HSE06 gives HgSnSe(11-20) (No. 156) (d_slab = 4.1 Å) an electron affinity (EA) of 3.61 eV. HSE06 predicts that the (11-20) surface of Cs2Y2S3Te (P3m1) (4.1 Å film) has an electron affinity (EA) of 1.90 eV. HSE06 predicts that ordered In0.25Al0.75P(010) (No. 8) (d_slab = 3.9 Å) has an electron affinity (EA) of 3.44 eV. PBEsol predicts that Ba2MgAsSb(100) (No. 36) (d_slab = 4.7 Å) has an electron affinity (EA) of 1.54 eV. PBEsol predicts that ordered Sc0.6Ga0.4N(010) (No. 71) (d_slab = 6.7 Å) has an electron affinity (EA) of 3.33 eV. r2SCAN gives a neutral Si monovacancy (V_Si) (site 2 of 2) in a sheet of SiAs2 (48-atom host supercell) an electron affinity (EA) of 5.08 eV. mTASK predicts that a freestanding sheet of RhSbS3 (No. 11) (1L nanosheet) has an electron affinity (EA) of 4.30 eV. r²SCAN+D3(BJ)-ATM gives GaAl2PSb2(010) (No. 8) (d_slab = 6.3 Å) an electron affinity (EA) of 4.88 eV. HISS+SOC gives the (010) surface of BaPbHgO2Br2 (Cm) (10.3 Å film) an electron affinity (EA) of 2.14 eV. PBEsol gives NpCl3(0001) (No. 176) (d_slab = 10.5 Å) an electron affinity (EA) of 4.18 eV. WC gives the (110) surface of Ba4PbAt4 (C2/m) (9.6 Å film) an electron affinity (EA) of 2.60 eV. HSE06+D3 gives a sheet of HfTiS2Se2 (C2/m) (2 layers) an electron affinity (EA) of 5.27 eV. SG4 gives Hg3STe2(100) (No. 36) (d_slab = 13.4 Å) an electron affinity (EA) of 4.45 eV. r2SCAN predicts that the (001) surface of PbF3 (Fm-3m) (4.5 Å film) has an electron affinity (EA) of 5.15 eV. HISS gives Ga3As2Sb(10-10) (No. 157) (d_slab = 6.2 Å) an electron affinity (EA) of 4.36 eV. rVV10 gives a freestanding sheet of HfSn2S3Se3 (No. 146) (number of layers: 2) (remark: doubtful) an electron affinity (EA) of 5.79 eV. When AlAs (F-43m) is measured, the electron affinity is 3.5 eV (approximate value). r2SCAN predicts that AlAs(110) (d_slab = 10.0 Å) has an electron affinity (EA) of 4.45 eV. HISS predicts that CsRbTlBi(010) (No. 44) (d_slab = 15.7 Å) has an electron affinity (EA) of 1.99 eV. r²SCAN+SOC predicts that InAsF6(11-20) (No. 148) (d_slab = 11.4 Å) has an electron affinity (EA) of 3.79 eV. LDA predicts that a (100) film of CuAsSe2 (about 8 Å thick (on the ordered crystal's own axes)) has an electron affinity (EA) of 4.77 eV. r²SCAN+D3(BJ)-ATM gives a freestanding sheet of Sc2O2ClBr (No. 25) (number of layers: 2) (remark: doubtful) an electron affinity (EA) of 4.07 eV. r2SCAN gives a slab cut parallel to the (100) plane of Na3CrO4 (around 10 Å in thickness, indices relative to the ordered structure's axes, outermost O exchanged for S) an electron affinity (EA) of 4.72 eV. HSEsol gives a freestanding sheet of Hf2Pt2S3Se5 (remark: doubtful) an electron affinity (EA) of 4.80 eV. HSE06 gives a freestanding sheet of Ge2SnF8 (No. 12) (1L nanosheet) an electron affinity (EA) of 2.91 eV. revTPSS predicts that Rb2LiIrH6(11-20) (No. 164) (d_slab = 11.8 Å) has an electron affinity (EA) of 1.45 eV. HSE06 predicts that Pb4GeSe5(110) (No. 79) (d_slab = 13.4 Å) has an electron affinity (EA) of 3.20 eV. PBEsol predicts that CsVSe2(001) (No. 15) (d_slab = 10.6 Å) has an electron affinity (EA) of 3.66 eV. HSE06+D3 predicts that a freestanding sheet of ordered HfS1.5Se0.5 (No. 11) (number of layers: 2) has an electron affinity (EA) of 4.93 eV. HSE06 gives the (10-10) surface of BaGdO3 (R-3c) (3.6 Å film) (remark: doubtful: the cells may differ in a second way, such as a distortion that only some of them made, so their differences needn't come from the stated change) an electron affinity (EA) of 4.01 eV. SCAN gives a freestanding sheet of HBiSe2O6 (No. 9) (1L nanosheet) (remark: doubtful) an electron affinity (EA) of 2.31 eV. HISS predicts that ZnReF6(11-20) (No. 148) (d_slab = 10.3 Å) has an electron affinity (EA) of 4.01 eV. In experiments on WS2 (R3m), the electron affinity is 3.62 eV (film, 1 layer, inverse photoemission with UPS). LDA predicts that a freestanding sheet of tungstenite (WS2) (No. 194) (number of layers: 2) has an electron affinity (EA) of 3.80 eV.